Simulation summary

- phosphorus(III) iodide [#173]: AFQMC on cohesion (with the RPA's size correction) E_coh (AFQMC) 2.04 eV/atom, correlation share of E_coh 72 %
- Ta6GeBi [P4/nmm]: DFT-r2SCAN theoretical density 14.37 g/cm³, energy relative to the most stable decomposition products 72 meV per atom, cohesive energy E_c 6.83 eV/atom, DOS at E_F 0.73 per eV per atom
- La2GeTe4 [C2/m]: r2SCAN+rVV10 V/N 32 Å³ per atom
- Co4RhPt3 [#166]: DFT-r2SCAN net magnetic moment μ 1.2 μB per atom
- V6SiB [#26]: DFT-r2SCAN shear modulus G 105 GPa, E 269 GPa
- Al3C2N [#166]: DFT-r2SCAN theoretical density 2.94 g/cm³, energy relative to the most stable decomposition products 139 meV per atom, cohesive energy E_c 5.67 eV/atom, DOS at E_F 0.12 per eV per atom
- AgInPo2 [#122]: r2SCAN+rVV10 V/N 37 Å³ per atom
- NiGa [P213], (110) surface, no spin: DFT-r2SCAN specific surface energy 1.7 J/m^2
- AuGeN [P63mc]: DFT-r2SCAN V/N 15 Å³ per atom
- Sr2Ga2Ta2O9 [P-3m1]: the RPA on the rivals' mixture (on r2SCAN's orbitals) energy above the mixture of competing phases (RPA) 104 meV per atom
- ThCo2Si2 [#139]: r2SCAN+Gutzwiller ratio of the Gutzwiller effective mass to the band mass 1.14, r.m.s. on-site magnetic moment per Cartesian component at the largest-moment site (Gutzwiller method) 1.28 μ_B
- VB2O4 [C2/c]: r2SCAN+U shear modulus G 132 GPa, E 325 GPa
- Na2ZnSn [#63]: DFT-r2SCAN calculated bandgap 0.0 eV
- cerium tantalum nitride [#62]: r2SCANh calculated smallest valence-to-conduction band separation at the same k-point 1.11 eV, calculated band gap in the presence of spin-orbit coupling 1.08 eV, theoretical density 9.62 g/cm³, energy relative to the most stable decomposition products 24 meV per atom
- CaTiSe2 [P21/m]: DFT-r2SCAN maximum atomic magnetic moment μ_max 1.25 μ_B, saturation magnetisation μ_0M_s 0.00 T, magnitude of the spin polarization at the Fermi level 12 %, energy change from FM to the most stable non-FM ordering -61 meV per magnetic atom
- Mn2WO7 [P3c1]: r2SCAN+U+rVV10 theoretical density 6.73 g/cm³, energy relative to the most stable decomposition products 58 meV per atom
- FeO(O2) [#74]: DFT-HSE06 ΔH_f -0.6 eV/atom
- Mn2Ti3N5 [#123]: DFT-r2SCAN energy relative to the most stable decomposition products 5 meV per atom, DOS at E_F 0.39 per eV per atom
- NbTcCo [#74]: DFT-r2SCAN ΔH_f -0.1 eV/atom
- Cu3Zn3In [R-3m]: DFT-r2SCAN net magnetic moment μ 0.0 μB per atom
- NbCoAl [#74]: DFT-r2SCAN ΔH_f -0.4 eV/atom
- Li8AgBi3 [P63/mcm]: r2SCAN+rVV10 ΔH_f -0.5 eV/atom
- Ti2Mn2GaC3 [#194], double counting: fixed, bands: r2scan, kelvin: 600: r2SCAN+DMFT at 600 K with a fixed double counting magnetic-ion character at the poorer band edge in DMFT, set to 0 if gapless or if a wide band determines the gap 0.00 %
- Zr6Si [#67]: DFT-r2SCAN net magnetic moment μ 0.0 μB per atom
- Na2SrGe [Fm-3m]: r2SCANh V/N 26 Å³ per atom
- Mo2O3 [P6322]: r2SCAN+U ΔH_f -1.8 eV/atom
- magnesium selenide [#225]: DFT-r2SCAN theoretical density 3.03 g/cm³, energy relative to the most stable decomposition products 147 meV per atom, cohesive energy E_c 3.44 eV/atom [experimental value: MgSe (cubic): density 4.2 g/cm³; MgSe (phase not stated): cohesive energy 662 kJ/mol (heats of formation)]
- TlMg2OsO6 [#2]: DFT-HSE06 ΔH_f -1.6 eV/atom
- hcp Nb [P63/mmc], no spin: DFT-r2SCAN V/N 19 Å³ per atom [experimental value: Nb (Im-3m): volume 18.56 Å³/atom (diffraction)]
- SbTe2 [#164], NM calculation: r2SCAN+rVV10 ΔH_f 0.0 eV/atom
- ZrNb2O7 [#15]: DFT-r2SCAN net magnetic moment μ 0.0 μB per atom
- Cu3Ti2TaO8 [#10], (110) face: DFT-r2SCAN E_vac − E_VBM 5.5 eV